Simulation summary

Ba7SrCaSi12O15(CN2)6N8 (P1)
functional: PBE0
electronic part of the relative permittivity (εel): 3.00
lowest optical phonon frequency at Γ: 16 cm^-1
maximum phonon frequency ω_max at Γ (with NAC): 2336 cm^-1

ordered Mg0.5Zn0.5O (P3m1)
functional: r2SCAN
net magnetic moment μ: 0.00 Bohr magnetons per atom

boron nitride (Amm2)
functional: a learned potential, quasi-harmonic to first order, on a structure that the potential relaxed and DFT didn't
direction-averaged linear CTE at 300 K (MLIP): 0.5 ppm/K
average coefficient of linear thermal expansion between 300 and 1000 K from a machine-learned interatomic potential: 2.3 ppm/K
thermodynamic Grüneisen parameter at 300 K computed with a machine-learned interatomic potential: 0.20
αV KT (300 K, ML potential): 0.38 MPa/K
a-axis CTE at 300 K (MLIP): -0.6 ppm/K
MLIP-predicted axial thermal expansion coefficient αb at 300 K: -0.2 ppm/K
measured: BN (hexagonal, graphite-like, P63/mmc): linear thermal expansion coefficient = -2.8 10⁻⁶/K (in the basal plane, 293 K); BN (phase not stated): linear thermal expansion coefficient = 0.77 10⁻⁶/K (ceramic, 298 to 1273 K, hot-pressed, parallel orientation)

InBi2AgS5 (C2/m)
functional: HSE06
calculated minimum direct band gap: 1.44 eV

Ru3Ti4 (I4/mmm)
functional: r2SCAN
net magnetic moment μ: 0.00 Bohr magnetons per atom

NiSr3O4 (Pmmm)
functional: r2SCAN+rVV10
volumetric mass density: 5.45 g/cm^3
cohesion energy: 5.37 eV per atom

beryllium orthosilicate (I-42d)
functional: r2SCAN, at 300 K with vibrations
equilibrium volume at 300 K (r2SCAN + phonons): 8.21 Å3/atom
measured: Be2SiO4 (R-3): volume = 8.82 Å³/atom (diffraction)

V3ZnMgPb2KO12 (I41/a)
functional: r2SCAN+U
volumetric mass density: 5.56 g/cm^3
decomposition energy (negative if stable): 7 meV/atom

tungstic oxide (P63)
functional: HSE06
calculated minimum direct band gap: 3.35 eV
measured: WO3 (P21/c): smallest direct gap = 3.5 eV (direct optical gap, photoelectrochemical)

SrTa3Ir2PtCuSn4 (R3m)
functional: r2SCAN
calculated bandgap: 0.39 eV

BeZn2Se3 (Imm2), temperature: 300
functional: r2SCAN+rVV10
r2SCAN-BTE phonon thermal conductivity at 300 K, maximised over all directions: 18.69 W m⁻¹ K⁻¹
r2SCAN-BTE orientationally averaged lattice thermal conductivity at 300 K in the isotopically pure limit: 18.44 W m⁻¹ K⁻¹
4ph scattering rate Γ_4ph normalised by the total rate for heat-carrying modes at 300 K (BTE with r2SCAN force constants): 11.3 %
thermal-conductivity-weighted median phonon mean free path at 300 K from r2SCAN BTE calculations: 145.3 nm
κ_lat along the a axis at 300 K from the phonon Boltzmann equation in r2SCAN: 15.97 W m⁻¹ K⁻¹
κL along b at 300 K (r2SCAN, phonon BTE): 18.69 W m⁻¹ K⁻¹

LiPN2 (I-42d), (110) surface
functional: r2SCAN
specific surface energy: 2.08 J/m²

RhGeTe (Pbca)
functional: strained cells' levels (r2SCAN, without spin-orbit coupling)
electron DP constant: 1.8 eV

AlSiTe3 (R-3)
functional: rev-vdW-DF2
average volume per atom: 28.9 Å3/atom

NbZr4Ge2Si (I4/mcm)
functional: PBEsol
shear modulus G: 85 GPa
modulus of elasticity: 212 GPa

CrTiO2N (Cc), temperature: 300
functional: r2SCAN
remark: without scattering by spins
r2SCAN-BTE phonon thermal conductivity at 300 K, maximised over all directions: 20.37 W m⁻¹ K⁻¹
r2SCAN-BTE orientationally averaged lattice thermal conductivity at 300 K in the isotopically pure limit: 19.51 W m⁻¹ K⁻¹
κ_lat along the a axis at 300 K from the phonon Boltzmann equation in r2SCAN: 19.53 W m⁻¹ K⁻¹
κL along b at 300 K (r2SCAN, phonon BTE): 18.66 W m⁻¹ K⁻¹
κL along c at 300 K (r2SCAN-BTE): 19.13 W m⁻¹ K⁻¹

FeMnO2 (P-4m2), temperature: 300
functional: r2SCAN+U
remark: without scattering by spins
largest principal value of the r2SCAN+U BTE lattice thermal conductivity tensor at 300 K: 9.65 W m⁻¹ K⁻¹
average lattice thermal conductivity of the isotopically pure crystal at 300 K (BTE, r2SCAN+U): 9.10 W m⁻¹ K⁻¹
lattice thermal conductivity along the a axis at 300 K from the Boltzmann transport equation with r2SCAN+U: 9.65 W m⁻¹ K⁻¹
b-axis lattice thermal conductivity κl at T = 300 K from Boltzmann transport theory at the r²SCAN+U level: 9.65 W m⁻¹ K⁻¹
c-axis lattice thermal conductivity at 300 K from the Boltzmann transport equation with r2SCAN+U: 7.90 W m⁻¹ K⁻¹

AlC2P (Pmc21)
functional: DD-r2SCANH
calculated bandgap: 2.70 eV

Ba3Zn7O10 (Cmc21)
functional: r2SCAN
lowest eigenvalue of the piezoelectric strain tensor d_3jk (field along polar axis 3): -35.6 pC/N
maximum thickness-shear mode (TSM) coupling k²: 55.1 %
largest transverse piezoelectric stress coefficient e31,f of a film clamped in plane: 4.40 C/m2
maximum energy harvesting figure of merit e31,f²/ε: 77.5 GPa

InZn3Cu3 (I4mm)
functional: r2SCAN, from the Fermi surface
average plasma frequency ωp: 7.97 eV

GeTe2Se2S6O18F6 (P-1)
functional: G0W0@r2SCAN, before the exciton
calculated fundamental gap from G0W0 without electron–hole interaction: 3.71 eV

Ni2BiO4 (Fd-3m)
functional: r2SCAN
remark: the magnetic order is undecided
maximum on-site magnetic moment: 1.50 μB
saturation magnetic polarisation Js: 0.43 T
magnitude of the spin polarisation of the Fermi-level density of states: 21 %
energy advantage of parallel spin alignment over the best alternative arrangement: 1 meV per magnetic atom

AlInBeS4 (I-4)
functional: G0W0@r2SCAN (with r2SCAN's spin-orbit coupling added)
calculated lowest direct energy gap at the G0W0 level including spin–orbit interaction: 4.20 eV
calculated difference between the direct and fundamental band gaps (G0W0+SOC): 0.00 eV

CoNi2Ga2Ge (Cmmm)
functional: r2SCAN
volumetric mass density: 7.81 g/cm^3
cohesion energy: 4.19 eV per atom
total density of states (TDOS) at EF: 0.408 per eV per atom

OsRuRe6 (P-6m2), wavelength: 633, thickness: 10
functional: r2SCAN, from the optical spectrum
free-carrier plasma frequency ωp: 6.56 eV

Sc2B2Se (P-6m2), (0001) surface
functional: r2SCAN
specific surface energy: 0.79 J/m²

Cs4Al2O6 (P-1), (101) surface
functional: r2SCAN
specific surface energy: 0.55 J/m²

In2GeTe (I-42d)
functional: r2SCAN
net magnetic moment μ: 0.00 Bohr magnetons per atom

chalcopyrite-type CuPN2
functional: r2SCAN+rVV10
average volume per atom: 9.5 Å3/atom

B2CN2 (Pmn21)
functional: r2SCAN with the gap of HSE06, with independent particles
maximum principal long-wavelength index of refraction: 2.13
WDD single-effective-oscillator energy Eo: 13.4 eV

AlGe (Pbca), temperature: 300
functional: Boltzmann equation in the hybrid HSE06
mean relative phonon linewidth at 300 K (HSE06): 1.7 %
off-diagonal share of the lattice thermal conductivity at 300 K in an HSE06 BTE calculation: 2.54 %

palladium dichloride (Pnnm)
functional: r2SCAN
ΔHf: -0.63 eV per atom
measured: formation enthalpy = -189.9 kJ/mol (298 K)